Calculated properties

RPBE predicts that modified-fluorite ruthenium oxide has an average volume per atom of 9.9 A^3/atom. Measurements on RuO2 (P42/mnm) find a volume of 10.45 Å³/atom (diffraction). r2SCAN0 gives AlB2-type tantalum diboride (P6/mmm) an average volume per atom of 9.0 A^3/atom. In experiments on TaB2 (P6/mmm), the volume is 8.90 Å³/atom (diffraction). r2SCANh predicts that VMg2BiO6 (Pnma) has an average volume per atom of 13.1 A^3/atom. vdW-DF3-opt2 predicts that calcite-type ferric borate (R-3c) has an average volume per atom of 8.9 A^3/atom. When FeBO3 (R-3c) is measured, the volume is 8.95 Å³/atom (diffraction). r2SCANh gives h-YMO (P63cm) an average volume per atom of 12.3 A^3/atom. In experiments on it, the volume is 12.49 Å³/atom (diffraction). BEEF-vdW predicts that chromium germanium carbide MAX phase has an average volume per atom of 11.4 A^3/atom. r2SCAN meta-GGA gives dicalcium ferrite (Ca2Fe2O5) (Pnma) an average volume per atom of 12.3 A^3/atom. Experiment gives it a volume of 12.46 Å³/atom (diffraction). optB86b-vdW predicts that Ga5Ba4LiSe12 (P-421c) has an average volume per atom of 27.7 A^3/atom. When it is measured, the volume is 27.35 Å³/atom (93 K, diffraction). LAK gives SnNbNi2 (Fm-3m) an average volume per atom of 15.3 A^3/atom. When it is measured, the volume is 14.74 Å³/atom (diffraction). LAK gives Fe3Y (R-3m) an average volume per atom of 17.1 A^3/atom. AM05 gives lead germanate (Pb5Ge3O11) (P3) an average volume per atom of 17.5 A^3/atom. Experiment gives it a volume of 16.76 Å³/atom (diffraction). PBE0 predicts that rutile germanium oxide (P42/mnm) has an average volume per atom of 9.3 A^3/atom. Measurements on it find a volume of 9.23 Å³/atom (diffraction). r2SCAN+D3 predicts that lanthanum zirconate pyrochlore has an average volume per atom of 14.3 A^3/atom. In the lab, La2Zr2O7 (Fd-3m) shows a volume of 14.35 Å³/atom (diffraction). revPBE predicts that ErAG (Er3Al5O12) (Ia-3d) has an average volume per atom of 11.1 A^3/atom. In experiments on Er3Al5O12 (Ia-3d), the volume is 10.72 Å³/atom (102 K, diffraction). AM05 predicts that C40 NbSi2 (P6222) has an average volume per atom of 14.3 A^3/atom. Experiment gives NbSi2 (P6222) a volume of 14.60 Å³/atom (diffraction). DFT (PBE) predicts that triclinic zinc molybdate has an average volume per atom of 15.2 A^3/atom. Measurements on it find a volume of 14.27 Å³/atom (diffraction).